Calculated properties

formula & space group & case & theory & remark & ω_max(Γ) [cm^-1] & experiment \\
\hline
RuPtO4 & Cmmm & at 4 GPa & HSE06 & without LO-TO splitting & 796 & - \\
NbW4 & I4/m & - & r2SCAN & without LO-TO splitting & 261 & - \\
Ta4Nb7Mo & I4/mmm, no. 139 & - & SevenNet-l3i5 (machine-learned potential) & without LO-TO splitting & 205 & - \\
Ga5P3As2 & Cm, no. 8 & - & MACE-MPA-0 (machine-learned potential) & without LO-TO splitting & 351 & - \\
AgGa4AlSe8 & P-42m, no. 111 & - & HISS+SOC & without LO-TO splitting & 377 & - \\
TaCoAl & Imma, no. 74 & - & r2SCAN & without LO-TO splitting & 540 & - \\
Ru2CoCu & R-3m, no. 166 & - & PBEsol & without LO-TO splitting & 273 & - \\
CdO & Fm-3m & +1.2% biaxial strain in the (001) plane & r2SCAN & without LO-TO splitting & 298 & unstrained CdO (rocksalt, Fm-3m): highest zone-centre phonon = 262 cm⁻¹ (infrared measurements) \\
Cd4Hg2STe5 & P3m1, no. 156 & +2% (0001) biaxial strain, out-of-plane dimension fixed & PET-OMAD-S (machine-learned potential) & without LO-TO splitting & 255 & - \\
RuCuAl4 & P3m1, no. 156 & - & PBEsol & without LO-TO splitting & 341 & - \\
TiZrTaSe6 & P3m1, no. 156 & - & r2SCAN+rVV10 & without LO-TO splitting & 303 & - \\
Zr2S2SeTe & P3m1, no. 156 & (0001) biaxial strain, ε = +1.5% & r2SCAN+D3(BJ) & without LO-TO splitting & 309 & - \\